First-principles data

MnNiSi [Pnma] by r2SCAN meta-GGA => mean atomic volume 12 Å^3/atom
Pb₂UO₅ [P2/c] by HSE06+D3 => mean atomic volume 17 Å^3/atom
Ti₄CuC₃ [P6₃/mmc] by r2SCAN meta-GGA => mean atomic volume 12 Å^3/atom
delafossite cuprous ferrite [R3̄m] by r²SCAN+U => mean atomic volume 11 Å^3/atom; vs experimental value: volume = 11.41 Å³/atom (diffraction)